{"formula": "ZnLaSrSbO6", "sg": "Pc, No. 7", "xc": "r2SCAN", "atomic volume [Å3/atom]": 12.8}
{"formula": "Ti3Mg2O8", "sg": "P4332, No. 212", "xc": "HSEsol", "atomic volume [Å3/atom]": 11.2}
{"formula": "Al6Ge5", "sg": "R-3c, No. 167", "xc": "r2SCAN", "atomic volume [Å3/atom]": 20.1}
{"formula": "Be2Zn2MgTe5", "sg": "P-4m2, No. 115", "xc": "SCAN", "atomic volume [Å3/atom]": 26.8}
{"formula": "Hf4GeB6", "sg": "P-6m2, No. 187", "xc": "r2SCAN", "atomic volume [Å3/atom]": 11.5}
{"formula": "PtTe4", "sg": "P2/m, No. 10", "xc": "r2SCAN+rVV10", "atomic volume [Å3/atom]": 28.1}
{"formula": "Lu4SbAs3H", "sg": "Cm, No. 8", "case": "NM calculation", "xc": "r2SCAN+rVV10", "atomic volume [Å3/atom]": 21.5}
{"formula": "Ru2Cr2La3SrO12", "sg": "P1, No. 1", "xc": "r2SCAN", "atomic volume [Å3/atom]": 12.1}
{"formula": "Hf6SnO13", "sg": "P-1", "xc": "r2SCAN", "atomic volume [Å3/atom]": 12.2}
{"formula": "wolframite-type MoMnO4", "sg": "P2/c, No. 13", "xc": "r2SCAN+U", "atomic volume [Å3/atom]": 11.4, "experiment": "MoMnO4 (C2/m): volume 14.23 Å³/atom (diffraction)"}
{"formula": "Sr2SiS4", "sg": "P21/m, No. 11", "xc": "r2SCAN+rVV10", "atomic volume [Å3/atom]": 24.1}
{"formula": "AuBe5-type Ni5Zr", "xc": "r2SCAN", "atomic volume [Å3/atom]": 12.2}
{"formula": "ordered PtGe0.5Si0.5", "sg": "P21/m, No. 11", "xc": "r2SCAN", "atomic volume [Å3/atom]": 15.8}
{"formula": "W2TaTi2C5", "sg": "P63/mmc, No. 194", "xc": "r2SCAN", "atomic volume [Å3/atom]": 10.4}
{"formula": "UScC2", "sg": "R-3m", "xc": "r2SCAN", "atomic volume [Å3/atom]": 14.5}
{"formula": "Ni5Ir10Au3", "sg": "P4/mmm", "xc": "r2SCAN", "atomic volume [Å3/atom]": 13.8}
{"formula": "Ta4Cu2NaO12", "sg": "Immm, No. 71", "xc": "HSE06", "atomic volume [Å3/atom]": 11.5}
{"formula": "Na14Cd3Sb4O20", "sg": "P-1", "xc": "r2SCAN", "atomic volume [Å3/atom]": 12.4}
{"formula": "K7La5H2O10", "sg": "C2/m", "xc": "HSEsol", "atomic volume [Å3/atom]": 18.3}
{"formula": "Pd2Gd2O7", "sg": "P21, No. 4", "xc": "r2SCAN", "atomic volume [Å3/atom]": 12.2}
{"formula": "Pm5Si3", "sg": "I4/mcm, No. 140", "xc": "r2SCAN", "atomic volume [Å3/atom]": 26.0}
{"formula": "Th6GdPb4LiCl36", "sg": "P1, No. 1", "xc": "r2SCAN+rVV10", "atomic volume [Å3/atom]": 30.4}
{"formula": "Pd3AsS5", "sg": "P21/c, No. 14", "xc": "r2SCAN", "atomic volume [Å3/atom]": 21.8}
{"formula": "tetragonal Pb3O4", "xc": "HSE06", "atomic volume [Å3/atom]": 18.9, "experiment": "volume 18.20 Å³/atom (293 K, diffraction)"}
{"formula": "BS", "sg": "P-3c1, No. 165", "xc": "rev-vdW-DF2", "atomic volume [Å3/atom]": 14.2}
{"formula": "ordered Hg0.8Cd0.2Te", "sg": "P21, No. 4", "xc": "PBEsol", "atomic volume [Å3/atom]": 38.5}
{"formula": "Nb2LiS4", "sg": "R-3m, No. 166", "xc": "r2SCAN+rVV10", "atomic volume [Å3/atom]": 17.4}
{"formula": "TcZr3Y11NaO24", "sg": "P1, No. 1", "xc": "r2SCAN", "atomic volume [Å3/atom]": 14.6}
{"formula": "LaYO3", "sg": "R3c", "xc": "HSEsol", "atomic volume [Å3/atom]": 15.3}
{"formula": "CaThB2O6", "sg": "R-3, No. 148", "xc": "r2SCAN", "atomic volume [Å3/atom]": 12.8}
{"formula": "OsZnO4", "sg": "Cmmm, No. 65", "xc": "r2SCAN", "atomic volume [Å3/atom]": 10.8}
{"formula": "AlBiO3", "sg": "P21/c, No. 14", "xc": "r2SCAN+rVV10", "atomic volume [Å3/atom]": 14.3}